Calculated properties

Q: What does PET-OMAD-S (machine-learned potential) give for B20 CoSi in P213?
A: The incompressibility is 226 GPa.
Experiment gives it a bulk modulus of 207 GPa.

Task: estimate the MACE-MPA-0 (machine-learned potential) result for Ba4BiSb in I4mm.
Answer: volume per atom 45 Å³ per atom

Q: What does optB88-vdW give for ordered Hf0.5Ti0.5O2 in P-4m2 (remark: without LO-TO splitting)?
A: The highest Γ-point phonon frequency is 690 1/cm.

Task: estimate the PBEsol result for WTiO4 in Cmmm (+0.5% uniaxial strain along [001]).
Answer: maximum distance from Ti to its first-shell neighbors 1.995 angstrom and average Poisson strain -0.147 %

Task: estimate the PET-OMat-S (machine-learned potential) result for MnN2O6 in Pa-3 (+2% uniaxial strain along [111], other dimensions held).
Answer: strain energy Es 0.916 meV per atom and uniaxial stress (+ tensile, − compressive) 1.100 GPa

Q: What does PET-OMAD-S (machine-learned potential) give for ScAlO3 in C2/m?
A: The volume per atom is 10 Å³ per atom.
When ScAlO3 (Pnma) is measured, the volume is 9.30 Å³/atom (diffraction).

Q: What does PBE0 give for Ti3Se2O4 in C2 (+3% biaxial strain in the (001) plane, other dimensions held)?
A: The calculated energy gap is 3.0 eV.

Task: estimate the PBE+D3(BJ) result for HfSSe in P3m1 (-1% biaxial strain in the (0001) plane).
Answer: unit-cell edge length a 3.619 angstrom, c 5.947 angstrom, mass density 7.126 g/cm^3, mean distance to the closest neighbouring atom 2.571 angstrom, smallest first-neighbour distance of hafnium 2.527 angstrom and maximum distance from Hf to its first-shell neighbors 2.660 angstrom

Q: What does PBE give for W2MoGeSi5 in Cm (+3% uniaxial strain along [001])?
A: The maximum distance from Ge to its first-shell neighbors is 2.718 angstrom and the average Poisson strain is -0.570 %.

Task: estimate the PET-MAD-S 1.6 (machine-learned potential) result for Ta5VC6 in Pmmm.
Answer: incompressibility 254 GPa

Q: What does r²SCAN give for Ag2SeBr6 in Fm-3m?
A: The volume per atom is 28 Å³ per atom.

Q: What does PBE give for L10 FePt in P4/mmm?
A: The Drude plasma frequency for light polarized along c is 6.006 eV, the direction-averaged resistivity scaling figure of merit (ρ0λ) is 7.768 10⁻¹⁶ Ω m², the (ρλ)_ab is 6.888 10⁻¹⁶ Ω m² and the out-of-plane (c-axis) ρλ product is 10.43 10⁻¹⁶ Ω m².

Task: estimate the PBEsol result for BaSr2Ge3O9 in P4/mmm (+3% biaxial strain in the (110) plane).
Answer: density of states within about 0.4 eV of the Fermi energy 0.194 states/eV per atom, strain energy Es 22.45 meV per atom and average in-plane normal stress (+ tensile, − compressive) 10.29 GPa

Task: estimate the PBE result for ordered CuGa0.5Al0.5O2 in P2/m (at 7.5 GPa).
Answer: volume per atom 10 Å³ per atom

Task: estimate the PBEsol result for ordered Rb0.5K0.5MgF3 in P4/mmm.
Answer: E_f -3.3 eV per atom

Task: estimate the PBE result for tetragonal InTe in I4/mcm.
Answer: wavenumber of the lowest-lying optical phonon at the Brillouin zone centre (negative if imaginary) -50.86 1/cm